SnReO4Cl (space group Pmn21); r2SCAN+rVV10; Bader volume averaged over Sn sites: 21.2 Å^3; Bader volume averaged over Re sites: 10.9 Å^3; Bader volume averaged over O sites: 15.0 Å^3; Bader volume averaged over Cl sites: 28.3 Å^3
rhombohedral Ba7GaB6O18 (space group No. 148); r²SCAN; magnetic moment per atom: 0.03 Bohr magnetons per atom
orthorhombic InPtTe (space group No. 29); r²SCAN; indium electric field gradient (Vzz): 15.5 ×10²¹ V/m²; electric field gradient asymmetry η at the indium nucleus: 0.75; magnitude of e²qQ/h at the In site: 289 MHz; highest In NQR frequency: 45.9 MHz; tellurium electric field gradient (Vzz): -28.5 ×10²¹ V/m²; electric field gradient asymmetry η at the tellurium nucleus: 0.60
tetragonal ZnAg2Mg2Sc5 (space group No. 127); r²SCAN; Bader volume averaged over Sc sites: 15.1 Å^3; Bader volume averaged over Mg sites: 18.1 Å^3; Bader volume averaged over Ag sites: 37.3 Å^3; Bader volume averaged over Zn sites: 34.9 Å^3
tetragonal Sc4La2Ge3O2 (space group No. 139); r²SCAN; La-5d N(EF) per eV per La atom: 0.37; La-4f N(EF) per eV per La atom: 0.065; Sc-3d N(EF) per eV per Sc atom: 0.50; Ge-4s N(EF) per eV per Ge atom: 0.004; Ge-4p N(EF) per eV per Ge atom: 0.13; O-2p N(EF) per eV per O atom: 0.024
rhombohedral Ag4Mg2YLa (space group No. 166); r²SCAN; occupation n_4d per Ag atom: 9.8; barycentre of the filled part of the Ag 4d band referenced to the Fermi energy: -5.15 eV
BaCu4VO(PO4)4 (space group P4212); r2SCAN+U; volume: 12.2 Å3/atom; vs lab value: volume = 12.12 Å³/atom (diffraction)
tetragonal MnMoSc2 (space group No. 99); r²SCAN; mean Bader charge on scandium atoms: 1.01 e; mean Bader charge on molybdenum atoms: -1.16 e; mean Bader charge on manganese atoms: -0.86 e